First-principles data

| Crystal | Space group | System | measured | Functional | Remark | Work function [eV] |
|---|---|---|---|---|---|---|
| CoNi₂Si₆ | Immm | (100) surface, 7.6 Å thick | - | r²SCAN | - | 5.00 |
| AgCu2Al3 | C2 | (100) surface, 6.8 Å film | - | optB88-vdW | - | 4.39 |
| ordered Ni₂Ge₀.₅Si₀.₅ | - | (010)-oriented film, film thickness ~10 Å, plane indexed on the ordered lattice, Ti replacing the outermost Ge atoms | - | GGA-PBE | - | 2.79 |
| MgCd3 | - | (0001) film, about 10 Å thick, with Sc for the outermost Mg | - | GGA-PBEsol | doubtful | 4.00 |
| carbon | - | substitutional F atom in a sheet, 1 out of 32 | - | GGA-PBE | - | 4.81 |
| RuAl | - | (110) film, about 11 Å thick, with Ti for the outermost Al | - | GGA-PBEsol | - | 4.81 |
| MnP-type PtGe | Pnma | (010) surface, 7.4 Å film | - | revPBE | - | 4.50 |
| corundum-type Ti2O3 | R-3c | (0001) surface, 7.0 Å film | Ti2O3 (R-3c): work function 3.9 eV (single crystal, (10-12) face, UHV cleaved) | GGA-PBE | - | 3.16 |
| ZrGeSb | P4/nmm | (101) surface, 10.4 Å thick | - | GGA-PBEsol | - | 4.60 |
| HfNbSe₄ | P2/m | two-dimensional structure, 1L | - | GGA-PBE | - | 5.00 |
| orthorhombic nickel monogermanide | Pnma | (100) surface, 10.8 Å thick | - | revPBE | - | 4.51 |
| CoNiGe₂ | Pmc2₁ | (010) surface, 11.9 Å thick | - | GGA-PBE | - | 4.39 |
| MoNiSi | F-43m | (110) surface, 4.0 Å film | - | GGA-PBE | - | 4.59 |
| ordered Ta₀.₅Nb₀.₅C | P4/mmm | (110) surface, 6.7 Å thick | - | r2SCAN+D3(BJ) | - | 3.45 |
| NiAl | P213 | (001) surface, 9.3 Å film | NiAl (CsCl structure (B2), Pm-3m): work function 4.81 eV ((110) face, photoemission low-energy cutoff) | GGA-PBE | - | 4.35 |
| NiCuAl₂ | Cm | (010) surface, 4.4 Å thick | - | BLYP | - | 3.79 |